DFT (PBEsol) predicts that trigonal ordered Ge$_{0.2}$Si$_{0.8}$C (#156) has a formation energy from the elements of -0.13 eV per atom.
DFT (PBEsol) gives TaMoInC (P-3m1) a volume of 14.8 A^3/atom.
DFT (PBEsol) predicts that tetragonal Ni$_{3}$Sr$_{2}$P$_{4}$ (#115) (with the lattice vectors of Ca$_{2}$Ni$_{3}$P$_{4}$) has an average DOS within approximately ±0.2 eV of the Fermi level of 0.448 states/eV per atom.
r2SCAN meta-GGA predicts that rhombohedral NiPd$_{2}$Ge$_{4}$ (#166) has a crystallographic density D$_{x}$ of 8.130 g/cc, a mean nearest-neighbour (NN) spacing of 2.487 Å, a lattice constant a of 3.859 Å, a unit-cell edge length c of 26.71 Å and an average first-shell bond length around the Ge site of 2.592 Å.
r²SCAN+D3(BJ) gives rhombohedral ordered GaTe$_{0.5}$Se$_{0.25}$S$_{0.25}$ (#160) a formation energy from the elements of -0.53 eV per atom.
DFT (PBEsol) predicts that monoclinic Al$_{2}$S$_{3}$ (aluminium sulfide) (#12) has a volume of 17.7 A^3/atom.
DFT-LDA gives α-quartz silicon dioxide a volume of 12.1 A^3/atom. Experimentally, it has a volume of 12.56 Å³/atom (diffraction).
r2SCAN meta-GGA gives rutile stannic oxide (under biaxial strain of +3.6% in the (110) plane) a volume of 12.9 A^3/atom. In the lab, unstrained SnO2 (P42/mnm) shows a volume of 11.92 Å³/atom (diffraction).
HSE06 hybrid DFT predicts that monoclinic Sr$_{4}$SbBr$_{5}$ (#12) has a theoretical energy band gap of 2.20 eV.
HSE06 hybrid DFT gives rhombohedral Al$_{2}$InBP$_{4}$ (#160) (at a pressure of 4 GPa) a theoretical direct gap E$_{g}$,dir of 0.919 eV.
PET-OMat-S (machine-learned potential) gives HfPdCuGe2 (I-4m2) a formation energy from the elements of -0.35 eV per atom.
HSE12 gives YCuSTe (R-3m) a stiffness matrix element C44 of -2.16 GPa.